First-principles data

| Compound | Symmetry | System | measured | Method | Remark | E<sub>f</sub> [eV atom⁻¹] |
|---|---|---|---|---|---|---|
| LaGaO<sub>3</sub> | Imma | - | - | SevenNet-l3i5 (machine-learned potential) | - | -2.68 |
| CaCu5-type LaNi<sub>5</sub> | - | - | formation enthalpy = -159 kJ/mol (298 K, aluminium solution calorimetry) | SevenNet-l3i5 (machine-learned potential) | - | -0.31 |
| Ga2InN3 | R3 | - | - | PET-MAD-S 1.6 (machine-learned potential) | - | -0.44 |
| Mg3ZnO4 | P4/mmm | - | - | optB88-vdW | - | -2.84 |
| InGa<sub>3</sub>P<sub>4</sub> | R3m | - | - | GGA-PBE | - | -0.35 |
| InGa<sub>3</sub>O<sub>6</sub> | R3 | - | - | GGA-PBE | - | -1.73 |
| Ta<sub>3</sub>Co<sub>5</sub>Si<sub>2</sub> | P4/mbm | - | - | GGA-PBE | - | -0.39 |
| Ca2Ni3O5 | Immm | - | - | GGA-PBE | - | -1.55 |
| Ir<sub>2</sub>NiCoAl<sub>8</sub> | C222 | - | - | r²SCAN | doubtful: it includes the strain energy of another functional's geometry | -0.54 |
| Ga<sub>5</sub>P<sub>3</sub>As<sub>2</sub> | R3m | - | - | r²SCAN | doubtful: it includes the strain energy of another functional's geometry | -0.49 |
| Ti3Ge2Si | P63/mmc | - | - | GGA-PBEsol | - | -0.48 |
| Cs<sub>2</sub>Te | P6<sub>3</sub>/mmc | - | Cs2Te (Pnma): formation enthalpy = -363 kJ/mol (at 298.15 K, by solution calorimetry) | GGA-PBEsol | - | -1.00 |
| LiAgIn<sub>2</sub>Te<sub>4</sub> | I-4 | - | - | GGA-PBEsol | - | -0.40 |
| SnMo2ReS8 | P3m1, No. 156 | - | - | r²SCAN | doubtful: it includes the strain energy of another functional's geometry | -0.54 |
| Pb<sub>2</sub>HfSnO<sub>6</sub> | Pmm2 | - | - | RPBE | doubtful: it includes the strain energy of another functional's geometry | -1.79 |
| HfZrO4 | I41/a | - | - | DFT-LDA | doubtful: it includes the strain energy of another functional's geometry | -3.86 |
| WHfO4 | P-421m | - | - | GGA-PBEsol | doubtful: it includes the strain energy of another functional's geometry | -2.68 |
| Re<sub>2</sub>S<sub>3</sub>Se | P3m1 | - | - | GGA-PBE | doubtful: it includes the strain energy of another functional's geometry | -0.24 |
| B<sub>2</sub>Al<sub>2</sub>Sb<sub>3</sub>As | R3m | - | - | TPSS | doubtful: it includes the strain energy of another functional's geometry | 0.33 |
| LiSnN | P63mc | - | - | GGA-PBEsol | - | -0.29 |
| L12 Fe<sub>3</sub>Ni | Pm-3m | - | - | r²SCAN | doubtful | 0.02 |
| InBTeF<sub>4</sub> | F-43m | - | - | PET-MAD-S 1.6 (machine-learned potential) | - | -2.15 |
| SnPbTeSe | Cm | - | - | GGA-PBE | - | -0.42 |
| MgF2 | Imma | started as Imma | MgF2 (P42/mnm): formation enthalpy = -1124 kJ/mol (298 K, experimental value from the JANAF tables) | r²SCAN | doubtful: it includes the strain energy of another functional's geometry | -3.66 |
| HfGeSi<sub>2</sub>O<sub>8</sub> | I-4m2 | - | - | r²SCAN | - | -2.68 |
| Ba<sub>2</sub>SnTi<sub>3</sub>O<sub>9</sub> | P4/mmm | - | - | GGA-PBEsol | - | -2.91 |
| In<sub>2</sub>AsP | P-4m2 | - | - | SevenNet-l3i5 (machine-learned potential) | - | -0.24 |
| SnZr<sub>2</sub>CGe<sub>2</sub> | P3m1 | - | - | DFT-LDA | - | 0.24 |
| NbAsI | P-6m2 | - | - | MACE-MPA-0 (machine-learned potential) | doubtful: it includes the strain energy of another functional's geometry | -0.22 |
| YZnSi | P-62m | - | - | GGA-PBE | - | -0.56 |
| ZnAl2S4 | I-4 | - | - | GGA-PBEsol | - | -1.02 |
| NbTaC<sub>2</sub> | R3m | - | - | PET-OMAD-S (machine-learned potential) | - | -0.01 |